{"formula": "L10 CoNi", "sg": "P4/mmm", "xc": "r2SCAN", "V/N [Å³ per atom]": 10.6}
{"formula": "BeO4Te", "sg": "I-4", "xc": "HSE06", "V/N [Å³ per atom]": 15.4}
{"formula": "As2CaIn4Sb2Sr", "sg": "P21/m", "xc": "HSE06+D3", "V/N [Å³ per atom]": 28.6}
{"formula": "OsS2", "sg": "Pnnm", "xc": "r2SCAN", "V/N [Å³ per atom]": 15.5, "expt.": "OsS2 (Pa-3): volume = 14.79 Å³/atom (diffraction)"}
{"formula": "IrOs2Re4", "sg": "P21/m", "xc": "r2SCAN", "V/N [Å³ per atom]": 14.4}
{"formula": "MnO4Pd", "sg": "P21/c", "xc": "r²SCAN+U", "V/N [Å³ per atom]": 10.5}
{"formula": "molybdenite (molybdenum disulfide)", "sg": "P63/mmc", "xc": "r²SCAN+rVV10", "V/N [Å³ per atom]": 18.2, "expt.": "volume = 17.73 Å³/atom (diffraction)"}
{"formula": "Cu2GaZn2", "sg": "P-3m1", "xc": "r2SCAN", "V/N [Å³ per atom]": 14.3}
{"formula": "BaMg2Sb2", "sg": "P-3m1", "xc": "r2SCAN", "V/N [Å³ per atom]": 32.5, "expt.": "volume = 31.92 Å³/atom (diffraction)"}
{"formula": "B2CrO6Y", "sg": "R-3", "xc": "r²SCAN+U", "V/N [Å³ per atom]": 10.2}
{"formula": "GaMnY", "sg": "P-62m", "xc": "r2SCAN", "V/N [Å³ per atom]": 20.6}
{"formula": "C4Nb3", "sg": "Pm-3m", "xc": "r2SCAN", "V/N [Å³ per atom]": 12.3}
{"formula": "GaMgMoTa9", "sg": "P3c1", "xc": "r2SCAN", "V/N [Å³ per atom]": 17.6}
{"formula": "CdGaInP4Sn", "sg": "I-4", "xc": "HSE06", "V/N [Å³ per atom]": 24.1}
{"formula": "AsHf4Si3Te4", "sg": "P-42m", "xc": "r2SCAN", "V/N [Å³ per atom]": 23.4}
{"formula": "ordered MgTe0.5Se0.5", "sg": "P3m1", "xc": "r²SCAN+rVV10", "V/N [Å³ per atom]": 29.6}